| Crystal | Symmetry | Functional | Result | observed |
|---|---|---|---|---|
| AlGa5Co6 | No. 65 | r²SCAN | bulk elastic modulus 184 GPa | - |
| Ga7AgEu2 | No. 115 | r²SCAN | principal EFG component V_zz at the Eu site -3.85 ×10²¹ V/m²; (V_xx − V_yy)/V_zz at the Eu site 0.93; Eu quadrupolar coupling constant C_Q (absolute value) 84.2 MHz; highest ν_NQR(Eu) 22.5 MHz; principal EFG component V_zz at the Ag site -5.29 ×10²¹ V/m²; (V_xx − V_yy)/V_zz at the Ag site 0.00 | - |
| UIr | Cmcm | r²SCAN | theoretical E_g^SOC 0.00 eV | UIr (P21/c): band gap 0 eV (a metal, no gap) |
| C4H12Cu2F4N2O4 | No. 15 | r2SCAN+rVV10 | VB1–VB2 splitting in the spin channel of the VBM 0.09 eV | - |
| C6N3S2F8 | P-1 | r2SCAN+rVV10 | F 2p electron count per atom (filled states) 5.1; F 2p-band center vs. VBM (occupied states) -7.53 eV | - |
| MnSr2O3F | No. 129 | r2SCAN+U shifted to the HSE06 gap | direct absorption edge (α = 1 μm⁻¹) 3.55 eV; theoretical excess of the optical onset over the energy gap 0.76 eV; direct absorption edge (α = 10 μm⁻¹) 4.25 eV; direct optical absorption coefficient α at λ = 589 nm 0.00 per μm; ideal solar cell efficiency η (thickness L = 0.5 μm, direct absorption) 1.3 % | - |
| HfPr2S5 | No. 62 | r²SCAN | elastic constant C44 59.7 GPa; elastic constant C55 33.9 GPa; elastic constant C66 55.2 GPa | - |
| Ca2Rh5AgB2 | P4/mbm | r²SCAN | ε_2 at 3 eV excluding the intraband (Drude) term 11; ε_2 at 5 eV excluding the intraband (Drude) term 6.6 | - |
| Sr7H12Cl2 | No. 174 | r2SCAN + SOC | valence-band spin splitting 0.00 meV; SOC-induced conduction-band spin splitting 18 meV | - |
| PdPmSb | No. 216 | r2SCAN+rVV10 shifted to the HSE06 gap | direct optical absorption coefficient α at λ = 589 nm 45 per μm; ideal solar cell efficiency η (thickness L = 0.5 μm, direct absorption) 5.9 % | - |
| ReAgTlCl6 | No. 163 | HSE | theoretical minimum direct band gap 2.67 eV | - |
| Ba2Cu | I4/mmm | r2SCAN+rVV10 | Cu quadrupolar coupling constant C_Q (absolute value) 5.25 MHz; highest ν_NQR(Cu) 2.62 MHz | - |